Calculated properties

Within r2SCAN+rVV10, double perovskite La2FeCrO6 (R-3) is found to have a net spin moment of 0.2 Bohr magnetons per atom. Cs2PdI6 (I4/mmm) was studied in r2SCAN+rVV10, where its formation energy equals -0.9 eV per atom. LiLuPtGa (F-43m) was studied in DFT-r2SCAN, where its cell volume per atom equals 17 Å³ per atom. B2 CoGa (no spin) was studied in DFT-r2SCAN, where its modulus of rigidity equals 95 GPa and its E equals 247 GPa. Within DFT-HSE06, perovskite-type RbNbO3 (Amm2) is found to have a calculated direct band gap of 4.66 eV. Within r2SCAN+rVV10, BOF (P3m1) is found to have a calculated energy gap of 9.4 eV. La4Ce3O10Te2 (I4/mmm) was studied in DFT-PBE, where its net spin moment equals 0.0 Bohr magnetons per atom. BaCuCrS3 (Cmcm) was studied in r2SCAN, quasi-harmonic to first order, where its mean linear thermal expansion coefficient at 300 K from r2SCAN equals 15.0 ×10⁻⁶ K⁻¹, its mean linear CTE (300–1000 K, r2SCAN) equals 15.9 ×10⁻⁶ K⁻¹, its Grüneisen γ (300 K, r²SCAN) equals 1.57 and its (∂P/∂T)_V at 300 K (r2SCAN) equals 2.99 MPa/K. Within DFT-r2SCAN, Au2In3Pb (Pn-3m) is found to have a net spin moment of 0.0 Bohr magnetons per atom. Within DFT-r2SCAN, Sc2BeSi3 (P6/mmm) is found to have a formation energy of -0.6 eV per atom. Within DFT-r2SCAN, Cs2Au2SnS4 (Fddd) is found to have a cell volume per atom of 31 Å³ per atom. In experiments on it, the volume is 29.98 Å³/atom (diffraction). RbAuBr3 (I4/mmm) was studied in r2SCAN with spin-orbit coupling, where its VBM spin splitting (r2SCAN) equals 0.000 meV, its r2SCAN Rashba coefficient αR at the valence band maximum equals 0.00 eV Å, its CBM spin splitting (r2SCAN) equals 0.000 meV, its CBM Rashba splitting parameter calculated with r²SCAN equals 0.00 eV Å and its valley splitting energy at the top of the valence band with the r2SCAN meta-GGA equals 0.000 meV.